- La2W4SiGe3C2 (I4mm), uniaxial strain ∥ [110]: -1.6%: DFT-r2SCAN volume 16.7 A^3/atom
- BeZnSn2As4 (I-4): DFT-r2SCAN volume 23.7 A^3/atom
- IO2F (Cc), +3% biaxial strain in the (010) plane: rVV10 volume 16.5 A^3/atom
- HfPtNiCu (F-43m): DFT-PBEsol volume 14.4 A^3/atom
- GaBAs2 (P3m1): SCAN volume 17.9 A^3/atom
- CdLiVO4 (Cmcm), 5 GPa: DFT-r2SCAN volume 11.7 A^3/atom
- rhombohedral perovskite LaAlO3: r²SCAN+D3(BJ) volume 10.8 A^3/atom [experimental value: volume 11.05 Å³/atom (diffraction)]
- BaSe3 (P-421m): PET-OMat-S (machine-learned potential) volume 29.7 A^3/atom [experimental value: volume 28.15 Å³/atom (diffraction)]
- CsGaF4 (P4/mmm): PET-MAD-S 1.6 (machine-learned potential) volume 16.1 A^3/atom
- ZrGaAl2 (I4/mmm), at 20 GPa: DFT-HSE06 volume 15.2 A^3/atom
- InGa3As2Sb2 (Amm2), 4 GPa: DFT-PBEsol volume 25.3 A^3/atom
- InAl2N3 (Imm2), +2.4% equibiaxial strain in (001): DFT-PBEsol volume 12.1 A^3/atom
- Hf2ZrSe4Te2 (P3m1), at 3 GPa: r²SCAN+rVV10 volume 25.1 A^3/atom
- InGaNBi (Pmn21): optPBE-vdW volume 23.4 A^3/atom
- InAl2As3 (Pmn21): DFT-PBEsol volume 24.5 A^3/atom
- TaMoS3Se (P3m1): HSE06+D3(BJ) volume 18.0 A^3/atom
- Sr2Ca2AsS2Cl (Imm2): DFT-r2SCAN volume 26.7 A^3/atom
- ZnAl3 (I4/mmm): DFT (LDA) volume 15.4 A^3/atom
- NbAu2 (I4/mmm): DFT-PBEsol volume 17.0 A^3/atom [experimental value: NbAu2 (P6/mmm): volume 16.69 Å³/atom (diffraction)]
- In6P5Sb (P3m1): optB88-vdW volume 28.3 A^3/atom
- KIrS2 (R3m): DFT-PBEsol volume 19.8 A^3/atom
- Mg4Cu4As3P (I4mm): PET-OMAD-S (machine-learned potential) volume 15.9 A^3/atom
- Ti3Mo (Immm): DFT-r2SCAN volume 16.6 A^3/atom
- RuGa2 (Fddd), +0.75% equibiaxial strain in (001): MACE-MPA-0 (machine-learned potential) volume 14.6 A^3/atom
- RhSi2 (I4/mcm): SevenNet-l3i5 (machine-learned potential) volume 14.2 A^3/atom
- HfNb3S6 (R-3): DFT-HSE06 volume 21.1 A^3/atom
- Pt8NiPd (P4/m), -0.8% equibiaxial strain in (001): DFT-HSE06 (remark: doubtful) volume 14.9 A^3/atom
- Cr2RhAu5 (I4/mmm): DFT-PBEsol volume 15.8 A^3/atom
- ZrTiSi (I4/mmm), +1.2% biaxial strain in the (001) plane: DFT-HSE06 volume 17.7 A^3/atom
- Nb3CuAg (I4mm): DFT-r2SCAN volume 16.7 A^3/atom
- MgLu3O (Pm-3m): N12 volume 20.5 A^3/atom
- TeSe3O (P1): MACE-MPA-0 (machine-learned potential) volume 28.6 A^3/atom